Formula  Space group  System  lab value  Theory  Result
Si3C  P-4m2  +3.6% biaxial strain in the (001) plane  -  r2SCAN meta-GGA  unit-cell parameter a 3.551 Å; c lattice constant 4.887 Å; volumetric mass density 2.594 g cm⁻³; average nearest-neighbor distance ⟨d$_{NN}$⟩ 2.101 Å; distance from silicon to the closest atom in its first coordination shell 2.039 Å; maximum distance from Si to its first-shell neighbors 2.287 Å
cubic EuTiO$_3$  -  -  a = 3.905 Å (diffraction), density 6.952 g/cm³ (perovskite type, X-ray cell volume)  DFT (PBEsol)  unit-cell parameter a 3.879 Å; volumetric mass density 7.052 g cm⁻³; average nearest-neighbor distance ⟨d$_{NN}$⟩ 2.100 Å; distance from titanium to the closest atom in its first coordination shell 1.939 Å; maximum distance from Ti to its first-shell neighbors 1.939 Å
HfTiO$_4$  I$\bar{4}$m2  (001)-plane biaxial strain: +2.4%  unstrained HfTiO4 (Pbcn): density 7.21 g/cm³  DFT (PBEsol)  unit-cell parameter a 3.971 Å; c lattice constant 9.730 Å; volumetric mass density 6.285 g cm⁻³; average nearest-neighbor distance ⟨d$_{NN}$⟩ 1.987 Å; distance from hafnium to the closest atom in its first coordination shell 2.043 Å; maximum distance from Hf to its first-shell neighbors 2.106 Å
CrTaO$_4$  I4$_1$md  (110)-plane biaxial strain: +0.8%  -  DFT (PBEsol)  unit-cell parameter a 6.570 Å; c lattice constant 6.017 Å; volumetric mass density 7.595 g cm⁻³; average nearest-neighbor distance ⟨d$_{NN}$⟩ 1.948 Å; distance from tantalum to the closest atom in its first coordination shell 1.930 Å; maximum distance from Ta to its first-shell neighbors 2.037 Å